Simulation summary

Within vdW-DF-cx, a two-dimensional crystal of trigonal IrNi3Se8 (space group P-3m1) (3 monolayers) is found to have a theoretical Eg of 0.00 eV.

monoclinic LaInZnTe3 (space group P2_1/m) was studied in HSE06 hybrid DFT, where its theoretical Eg equals 1.14 eV.

tetragonal Ru2NiCuAl4(100) surface (space group I4mm) (film 10.0 angstroms in thickness) was studied in HSE06 hybrid DFT, where its theoretical Eg equals 0.00 eV.

The (010) surface of WAs2 (space group C2/m) (9.9 Å film) was studied in HSE06 hybrid DFT, where its theoretical Eg equals 0.00 eV.

tetragonal MoIr5Al4(101) surface (space group P4/mmm) (film 11.4 angstroms in thickness) was studied in HSE06 hybrid DFT, where its theoretical Eg equals 0.00 eV.

orthorhombic ordered Na0.5Li0.5O (space group Cmcm) was studied in HSE06 hybrid DFT, where its theoretical Eg equals 4.19 eV.

monoclinic ordered Hf0.5Zr2.5PAs (space group Cm) was studied in HSE06 hybrid DFT, where its theoretical Eg equals 0.00 eV.

Within PBEsol+SOC, tetragonal Pr2Fe2O3Se2(100) surface (space group I4/mmm) (film 3.9 angstroms in thickness) is found to have a theoretical Eg of 0.00 eV.

Within OFR2, trigonal Zn6Se5Te(10-10) surface (space group P31m) (film 12.1 angstroms in thickness) is found to have a theoretical Eg of 1.94 eV.

Within HSE06 hybrid DFT, FeB-type TiB(110) surface (film 8.1 angstroms in thickness) is found to have a theoretical Eg of 0.00 eV. Experiment gives bulk TiB (Pnma) a band gap of 0 eV (a metal, no gap).

rhombohedral Ir4Ni(0001) surface (space group R-3m) (film 10.7 angstroms in thickness) was studied in HSE06 hybrid DFT, where its theoretical Eg equals 0.00 eV.

tetragonal Ti2Rh4Ni2B(101) surface (space group I4/mmm) (film 4.4 angstroms in thickness) was studied in HSE06 hybrid DFT, where its theoretical Eg equals 0.00 eV.

A two-dimensional crystal of rhombohedral Sb2SSe2 (space group R-3m) (2 monolayers) was studied in HSEsol, where its theoretical Eg equals 0.66 eV. In the lab, Sb2SSe2 (alloy, Pnma) shows a band gap of 1.25 eV (nanostructure, optical absorption).

monoclinic SrCaAg (space group C2/m) was studied in MS-PBEl, where its theoretical Eg equals 0.00 eV.

tetragonal Na3SbS4 (space group P-42_1c) was studied in HSE06 hybrid DFT, where its theoretical Eg equals 3.17 eV.

Nb3W2Mo3 (space group P-1) was studied in DFT (PBEsol) (remark: doubtful: it relaxed to a cell whose proportions differ from the given one's by over 8%), where its theoretical Eg equals 0.00 eV.

monoclinic Ba2In2O5(001) surface (space group C2/m) (film 17.8 angstroms in thickness) was studied in DFT (PBEsol), where its theoretical Eg equals 1.00 eV. Measurements on Ba2In2O5 (Ima2) find an optical gap of 2.94 eV (at an unstated temperature, by diffuse reflectance spectroscopy, on a polycrystal).

Within HSE06 hybrid DFT, a thin (11-20)-oriented layer of InGa4Bi (ca. 7 Å thick) is found to have a theoretical Eg of 0.00 eV.

Within N12, the (100) surface of Sc4RuCo (space group I422) (6.3 Å film) is found to have a theoretical Eg of 0.00 eV.

Within HSE06 hybrid DFT, orthorhombic Cu2Au2InSb (space group Imm2) is found to have a theoretical Eg of 0.00 eV.

Within DFT (PBEsol), monoclinic CuSn2As3(010) surface (space group Cc) (film 12.4 angstroms in thickness) is found to have a theoretical Eg of 0.00 eV.

Within HSEsol, tetragonal TaCo8 (space group I4/mmm) is found to have a theoretical Eg of 0.00 eV.

rhombohedral SrTiF6(11-20) surface (space group R-3m) (film 7.2 angstroms in thickness) was studied in HISS, where its theoretical Eg equals 8.12 eV.

monoclinic VB3(001) surface (space group C2/m) (film 11.0 angstroms in thickness) was studied in HSE06 hybrid DFT, where its theoretical Eg equals 0.00 eV.

Within HSE06 hybrid DFT, the (001) surface of CoGe (space group Pnma) (12.1 Å film) is found to have a theoretical Eg of 0.00 eV. Measurements on bulk CoGe (P213) find a band gap of 0 eV (metallic, no gap).

orthorhombic Ti3Pt2NiSi3(100) surface (space group Imm2) (film 8.1 angstroms in thickness) was studied in BEEF-vdW, where its theoretical Eg equals 0.00 eV.

The (110) surface of TaNb2Mn3 (space group P4/mmm) (8.6 Å film) was studied in r2SCAN meta-GGA, where its theoretical Eg equals 0.00 eV.

Within HSE06+D3(BJ), a two-dimensional crystal of monoclinic TaW2SnS8 (space group Cm) (1 monolayer) is found to have a theoretical Eg of 0.00 eV.

monoclinic Hf2Nb2CN3(110) surface (space group P2/m) (film 13.3 angstroms in thickness) was studied in HISS, where its theoretical Eg equals 0.00 eV.

trigonal Li2NbF6(10-10) surface (space group P-31m) (film 12.8 angstroms in thickness) was studied in r2SCAN meta-GGA, where its theoretical Eg equals 0.00 eV.

orthorhombic Ca3Cu2O5 (space group Immm) was studied in r2SCAN meta-GGA, where its theoretical Eg equals 0.00 eV.

trigonal AgAuPdSn(11-20) surface (space group P3m1) (film 6.2 angstroms in thickness) was studied in r2SCAN+D3(BJ)+SOC, where its theoretical Eg equals 0.00 eV.